Simulation summary

GGA-PBEsol gives AlGa3N2P2 (P3m1) a volume per atom of 15.2 Å3/atom. rev-vdW-DF2 predicts that molybdite (MoO3) has a volume per atom of 12.8 Å3/atom. As measured, it has a volume of 12.68 Å³/atom (diffraction). r²SCAN gives SnPt3Nb3GeSi2 (Pm) a volume per atom of 17.5 Å3/atom. GGA-PBEsol predicts that Cd5Pt5Sr2 (Amm2) has a volume per atom of 20.5 Å3/atom. r²SCAN gives VTaS5 (Cmmm) a volume per atom of 31.6 Å3/atom. GGA-PBE gives Ni (Fm-3m) a volume per atom of 10.9 Å3/atom. As measured, it has a volume of 10.94 Å³/atom (diffraction). GGA-PBE predicts that AlFeCrSb (P2_1) (+2% uniaxial strain along [001]) has a volume per atom of 15.5 Å3/atom. r²SCAN gives RhZn (Pm-3m) a volume per atom of 13.5 Å3/atom. SevenNet-l3i5 (machine-learned potential) predicts that cubic perovskite YAlO3 (Pm-3m) has a volume per atom of 10.3 Å3/atom. As measured, YAlO3 (P63/mmc) has a volume of 12.34 Å³/atom (diffraction). PET-OMat-S (machine-learned potential) predicts that Cr7W6 (R-3m) (-1.5% biaxial strain in the (0001) plane) has a volume per atom of 13.6 Å3/atom. PET-OMat-S (machine-learned potential) predicts that 33R-SiC has a volume per atom of 10.5 Å3/atom. Measurements on SiC (P3m1) find a volume of 10.34 Å³/atom (diffraction). DFT-LDA gives K5SCl3 (P-62m) a volume per atom of 38.4 Å3/atom. PET-OMat-S (machine-learned potential) predicts that Cd2Ba3Sb4 (C2/m) (+2% uniaxial strain along [010]) has a volume per atom of 36.2 Å3/atom. Experiment gives unstrained Cd2Ba3Sb4 (C2/m) a volume of 34.31 Å³/atom (120 K, diffraction). PET-OMat-S (machine-learned potential) gives AlFe2BiO6 (R3) a volume per atom of 11.4 Å3/atom. r²SCAN predicts that Ga6InSb7 (R3m) (-1% uniaxial strain along [11-20]) has a volume per atom of 29.6 Å3/atom. GGA-PBE gives Sc3BSn (Pm-3m) a volume per atom of 20.2 Å3/atom. In the lab, Sc3BSn (Pm-3m) shows a volume of 19.10 Å³/atom (diffraction). SevenNet-0 (machine-learned potential) predicts that VHfO4 (P-4m2) has a volume per atom of 10.4 Å3/atom. SevenNet-0+D3(BJ) (machine-learned potential) predicts that B1 RbBr has a volume per atom of 40.8 Å3/atom. Measurements on it find a volume of 40.65 Å³/atom (diffraction). PET-OMat-S (machine-learned potential) gives Sr2Li2CTe (Pmn2_1) a volume per atom of 23.2 Å3/atom. MEAM (force field) predicts that Co2FeMn (P2/m) (+1.2% biaxial strain in the (010) plane) has a volume per atom of 11.6 Å3/atom. r²SCAN predicts that L10 FeNi (-1.5% biaxial strain in the (001) plane) has a volume per atom of 11.0 Å3/atom. When unstrained FeNi (P4/mmm) is measured, the volume is 11.49 Å³/atom (diffraction). PET-OMat-S (machine-learned potential) predicts that PdCo2 (P-3m1) has a volume per atom of 12.6 Å3/atom. DFT-LDA gives Cd2PCl (P3m1) a volume per atom of 26.4 Å3/atom. GGA-PBEsol predicts that TaSbO5 (Pm) has a volume per atom of 13.7 Å3/atom. PET-OMat-S (machine-learned potential) predicts that GaAl2NAs2 (P3m1) has a volume per atom of 19.3 Å3/atom. GGA-PBEsol predicts that RuCoPd2Si8 (P4mm) has a volume per atom of 14.6 Å3/atom. r²SCAN predicts that HgPt3 (Pm-3m) has a volume per atom of 16.5 Å3/atom. GGA-PBEsol gives CoCuSeTe (R3m) a volume per atom of 16.8 Å3/atom. SevenNet-l3i5+D3(BJ) (machine-learned potential) gives CaF2 (P4_2/mnm) a volume per atom of 16.0 Å3/atom. As measured, CaF2 (Fm-3m) has a volume of 13.50 Å³/atom (100 K, diffraction). SevenNet-0 (machine-learned potential) predicts that La2WO6 (P212121) (+2% uniaxial strain along [010]) has a volume per atom of 15.4 Å3/atom. When unstrained La2WO6 (Pmn21) is measured, the volume is 15.04 Å³/atom (298 K, diffraction). PBE+D3(BJ) predicts that SnVS4 (P3m1) has a volume per atom of 19.8 Å3/atom. GGA-PBE gives L10 PtFe (at 5 GPa) a volume per atom of 13.7 Å3/atom. As measured, PtFe (P4/mmm) at ambient pressure has a volume of 13.80 Å³/atom (diffraction).